| crystal | space group | method | remark | result | measured |
|---|---|---|---|---|---|
| KTaO3 | Pm-3m | r2SCAN | - | B_0 209 GPa | bulk modulus 230 GPa |
| M'-YTaO4 | P2/c | MS2 | - | hole eff. mass (directional harmonic avg.) 2.091 m0 | - |
| trigonal Sn4Ge9Si3 | P3m1 | r2SCAN | - | average volume per atom 25.2 Å³/atom | - |
| Se | P3121 | MACE-MPA-0+D3(BJ) (machine-learned potential) | doubtful: it relaxed to a cell whose proportions differ from the given one's by over 8%; without LO-TO splitting | maximum zone-center phonon frequency (no LO-TO splitting) 205 cm^-1 | highest zone-centre phonon 233 cm⁻¹ (trigonal, vibrational spectroscopy) |